DFT results

| formula | symmetry | system | functional | remark | result | experimental value |
|---|---|---|---|---|---|---|
| cubic CoGe (cobalt monogermanide) | Pm-3m | on the lattice of CoFe | WC | doubtful | magnetic moment per atom 0.3 μB per atom | - |
| hexagonal MoGe | P6/mmm | - | PBE | - | mean nearest-neighbour distance 2.676 Å; lattice parameter a 5.407 Å; lattice constant c 4.334 Å; avg. NN distance at the Mo site (10 neighbors) 2.690 Å | - |
| trigonal ordered HgSe0.5Te0.5 | P3m1 | - | PET-OMat-S (machine-learned potential) | - | incompressibility 36 GPa | - |
| SrZrO3 | Pnma | +2.25% biaxial strain in the (001) plane, other dimensions held | PBEsol | doubtful | strain energy per atom 14.69 meV per atom | - |
| cubic Hg2CuSn | Fm-3m | on the lattice of Rh2CuSn | PBE | - | DOS within ~0.2 eV of EF 0.423 states/eV per atom; mean carrier speed at the Fermi energy 11.29 10⁵ m/s; intraband plasma frequency ωp (isotropic average) 10.06 eV; directionally averaged resistivity–mean free path product 6.162 10⁻¹⁶ Ω m² | - |
| monoclinic TiMoTe4 | P2_1/m | +3% biaxial strain in the (001) plane | PBE+D3(BJ) | - | lattice parameter a 6.542 Å; b 3.637 Å; lattice constant c 13.15 Å; ρ_calc 7.013 g/cc; mean nearest-neighbour distance 2.742 Å; shortest Te–neighbor distance in the first coordination shell 2.689 Å | - |
| tetragonal MnCo6Pt | P4/mmm | +1.5% biaxial strain in the (100) plane | PBE | - | largest atomic spin magnetic moment 2.129 Bohr magnetons | - |
| triclinic Mg3Fe4Al2 | P-1 | - | PBE | - | magnetic moment per atom 0.8 μB per atom | - |
| chalcopyrite magnesium silicon phosphide | I-42d | - | SCAN | - | mean atomic volume 21 Å3/atom | volume 20.65 Å³/atom (diffraction) |
| orthorhombic In2NAs | Pmn2_1 | +3.6% biaxial strain in the (001) plane, other dimensions held | PBE | - | lowest zone-center optical phonon frequency (negative if imaginary) 44.71 cm⁻¹ | - |
| Ni2AlAs | Pmn21 | -0.8% biaxial strain in the (001) plane | PBE | - | DOS within ~0.2 eV of EF 0.321 states/eV per atom; strain energy per atom 1.160 meV per atom; mean biaxial stress (tension positive) -1.653 GPa | - |
| CsRbCl8 | Pc | - | HSE06@PBE | - | calculated direct gap Eg,dir 3.853 eV | - |
| MgZnO2 | P3m1 | -3% uniaxial strain along [0001] | PBEsol | - | lattice parameter a 3.300 Å; lattice constant c 4.976 Å; ρ_calc 4.306 g/cc; mean nearest-neighbour distance 1.971 Å; shortest Mg–neighbor distance in the first coordination shell 1.964 Å; largest Mg–ligand distance in the first coordination shell 1.987 Å | - |
| trigonal Mg2CdO3 | P-3m1 | on the lattice of Mg2ZnO3 | LDA | - | electron effective mass 0.33 m_e | - |
| trigonal CrCl3 (chromium(III) chloride) | P3_212 | - | PBE0 | - | calculated electronic band gap 4.7 eV | CrCl3 (monoclinic layered, C2/m): optical gap 3.1 eV (optical transmission) |
| Ga5AlSb6 | P3m1 | - | r²SCAN | - | calculated direct gap Eg,dir 0.485 eV | - |
| trigonal TaWN2 | P3m1 | - | PET-MAD-S 1.6 (machine-learned potential) | - | mean atomic volume 12 Å3/atom | - |
| Cd2PCl | - | sheet, +0.8% uniaxial strain in its plane, at right angles to a shortest lattice vector | PBEsol | doubtful | electron work function 4.7 eV | - |
| trigonal ordered W0.5Mo0.5S0.25Se1.75 | P3m1 | -1.5% biaxial strain in the (0001) plane, other dimensions held | PBE+D3(BJ) | - | electron effective mass 0.49 m_e | - |
| Bi2Sb2S3Te3 | Cm | +2% biaxial strain in the (010) plane | LDA | - | electron effective mass 0.17 m_e | - |
| Pt4GeSi | P-6 | - | MACE-MPA-0 (machine-learned potential) | - | mean atomic volume 15 Å3/atom | - |
| tetragonal Ba2InTaO6 (barium indium tantalate) | P4/mmm | - | PBEsol | without LO-TO splitting | highest Γ-point phonon frequency 751 cm⁻¹ | - |
| HfSn3O8 | Pmm2 | - | PBE | doubtful | mh* (harmonic average over directions) 2.342 m_e | - |
| orthorhombic Ta2CrC3 | Immm | -2% biaxial strain in the (001) plane | MACE-MPA-0 (machine-learned potential) | - | mean atomic volume 10 Å3/atom | - |